First-principles data

Within HSE06, SrHgO₂ in R3̄m, #166 is found to have a cell volume per atom of 20.4 A^3/atom. Experiment gives SrHgO2 (P3221) a volume of 20.14 Å³/atom (diffraction).

Within r2SCAN, FeCo₂Pt in P4/mmm, #123 is found to have a cell volume per atom of 12.4 A^3/atom.

MoAlSi in C2 was studied in r2SCAN, where its cell volume per atom equals 14.2 A^3/atom.

gadolinium hafnate in Fd3̄m, #227 was studied in r2SCAN, where its cell volume per atom equals 13.3 A^3/atom.

Within r2SCAN, cristobalite-type boron arsenate is found to have a cell volume per atom of 11.4 A^3/atom. As measured, it has a volume of 11.26 Å³/atom (diffraction).

BaSb₂Te₄ in Pnma, #62 was studied in r2SCAN+rVV10, where its cell volume per atom equals 35.4 A^3/atom.

germanium monosulfide in Pm, #6 was studied in r2SCAN+rVV10, where its cell volume per atom equals 21.0 A^3/atom. As measured, GeS (Pnma) has a volume of 20.54 Å³/atom (diffraction).

Within PBEsol, Mg2Zr3N5 in I4/mmm is found to have a cell volume per atom of 11.3 A^3/atom.

double perovskite strontium magnesium molybdate in I4/m, #87 was studied in r2SCAN+U, where its cell volume per atom equals 12.3 A^3/atom. In the lab, Sr2MgMoO6 (P-1) shows a volume of 12.29 Å³/atom (diffraction).

Within r2SCAN, CoNi₂ in R3̄m, #166 is found to have a cell volume per atom of 10.6 A^3/atom.

Within r2SCAN+rVV10, NH₄C₂HO₄N₆ in P2₁/c, #14 is found to have a cell volume per atom of 9.0 A^3/atom. In the lab, it shows a volume of 9.37 Å³/atom (153 K, diffraction).

CsPbSi₂O₄Cl in P3̄m1, #164 was studied in r2SCAN, where its cell volume per atom equals 24.7 A^3/atom.

SnSbF5 in Cc was studied in r2SCAN, where its cell volume per atom equals 17.0 A^3/atom.

In2Al5N4 in R3m was studied in r2SCAN, where its cell volume per atom equals 14.1 A^3/atom.

KNaTeOF₆ in P2₁/c, #14 was studied in r2SCAN, where its cell volume per atom equals 15.3 A^3/atom.

Within r2SCAN, ZrTiGe in P4/nmm, #129 (non-spin-polarized) is found to have a cell volume per atom of 18.1 A^3/atom.

Within HSE06, Sc2Ga4O9 in C2/m is found to have a cell volume per atom of 11.4 A^3/atom.

Within r2SCAN, BaPtAs₂ in Cmcm, #63 is found to have a cell volume per atom of 23.5 A^3/atom.

Within r2SCAN, CePd₃S₄ in Pm3̄n, #223 is found to have a cell volume per atom of 19.0 A^3/atom.

lead(II) oxide in I4/mmm, #139 was studied in r2SCAN, where its cell volume per atom equals 24.8 A^3/atom. In the lab, PbO (P4/nmm) shows a volume of 19.68 Å³/atom (77 K, diffraction).

Within r2SCAN+rVV10, Rb7Sc15S18 in R-3 is found to have a cell volume per atom of 29.1 A^3/atom.

Within r2SCAN+rVV10, orthorhombic perovskite barium zirconium sulfide is found to have a cell volume per atom of 24.9 A^3/atom.

Within r2SCAN, LaYbTiN₃ in C2/c, #15 is found to have a cell volume per atom of 15.3 A^3/atom.

CsNb₉C₆Se₆ in P3̄1m, #162 was studied in r2SCAN, where its cell volume per atom equals 18.5 A^3/atom.